sulvanite-type Cu<sub>3</sub>NbS<sub>4</sub>
functional: optB88-vdW
calculated smallest direct gap: 2.06 eV

Tl<sub>4</sub>CdI<sub>6</sub> (thallium cadmium iodide) (P4/mnc), on the r2SCAN+rVV10 structure
functional: evGW0
calculated smallest direct gap: 3.43 eV
lab value: band gap 2.8 eV

ThOS (P4/nmm)
functional: HSE06
calculated smallest direct gap: 1.99 eV
lab value: band gap 2.22 eV (single crystal, single-crystal optical absorption)

cubic perovskite BaSnO<sub>3</sub>
functional: HSE06
calculated smallest direct gap: 3.05 eV
lab value: smallest direct gap 3.5 eV (cubic perovskite, approximate)